DFT results

| crystal | symmetry | system | method | result | experimental value |
|---|---|---|---|---|---|
| FeNi3GaGe3 | Pm | - | PBEsol | bulk modulus 151 GPa | - |
| cubic Hf3N4 | I-43d | no spin | r2SCAN | volume 10.8 Å³/atom | Hf3N4 (I-43d): volume 10.75 Å³/atom (diffraction) |
| (100) Li4SrLa3V6O18 surface | P4/mmm | - | r2SCAN | surface energy 1.07 J/m2 | - |
| NaAlO2 | P41212 | - | r²SCAN+rVV10 | shear modulus 42 GPa; Young's modulus 108 GPa | - |
| GeTaSe4 | Cmc21 | - | r²SCAN+rVV10 | density 6.88 g/cm³; energy above competing phases 77 meV/atom; cohesive energy 4.41 eV/atom | - |
| SrNi4O8 | R-3m | - | r²SCAN+U | shear modulus 53 GPa; Young's modulus 135 GPa | - |
| brookite TiO2 | Pbca | - | the RPA on two polymorphs | correction by the RPA to the energy above the start 0.0 meV per atom; energy above the start by the RPA 0.0 meV per atom | - |
| Sc3VO6 | R-3 | - | HSE06 | computed least direct gap 2.96 eV; density 4.09 g/cm³; energy above competing phases -1 meV/atom | - |
| Pt2Au2IrO5 | Pmn21 | - | r2SCAN | volume 12.6 Å³/atom | - |
| ScTaO3S | P2/c | - | r²SCAN+rVV10 | net moment 0.00 μB/atom | - |
| Si2Se3 | Cmcm | - | r²SCAN+rVV10 | net moment 0.00 μB/atom | - |
| LiWSbO6 | Pbcn | - | HSE06 | computed least direct gap 4.37 eV; density 6.61 g/cm³ | - |
| (100) Sr2Hf3S8 surface | C2/m | - | r²SCAN+rVV10 | ionization energy 6.75 eV | - |
| FePd2Cu | P4/mmm | - | r2SCAN | energy of formation -0.14 eV/atom | - |
| In2SiO5 | C2/m | - | r2SCAN | volume 14.4 Å³/atom | - |
| (211) ThPt3 surface | Pm-3m | - | r2SCAN | work function 4.06 eV | - |